First-principles data

HSE06 predicts that hexagonal Li2O2 (P63/mmc) has a calculated direct band gap of 4.45 eV. As measured, it has an optical gap of 3.0 eV (powder, 295 K, UV/Vis diffuse reflectance).
PBEsol predicts that HgAg2SiSe4 (I-42m) has a mean specific surface energy of the Wulff polyhedron of 0.246 J m⁻², a percentage area of the main crystallographic form in the equilibrium habit of 73 %, an equilibrium morphology flatness of 1.27, an equilibrium crystal shape (ECS) elongation of 1, a Wulff shape sphericity Ψ of 0.89 and a formation energy E_f of 5 nm NPs of -0.177 eV/atom.
r2SCAN gives vacancy-ordered double perovskite SnRb2Br6 (Fm-3m) an average volume per atom of 34.6 Å^3/atom.
r2SCAN gives Mn5Al8 (I-43m) a modulus of rigidity (G) of 72 GPa and an E-modulus of 175 GPa.
r2SCAN+rVV10 gives SnTl2Li2Te4 (Ibam) an average volume per atom of 32.0 Å^3/atom.
r2SCAN gives SnZn2S4 (I-42m) an average volume per atom of 22.5 Å^3/atom.
r2SCAN, Reuss's bound at 300 K predicts that AlZnAsS (R3m) has a r2SCAN-calculated K_Reuss at room temperature of 72.4 GPa.
r2SCAN gives Ba3InIr2O9 (P63/mmc) (remark: the magnetic order is undecided) a net spin moment of 0.00 μ_B/atom.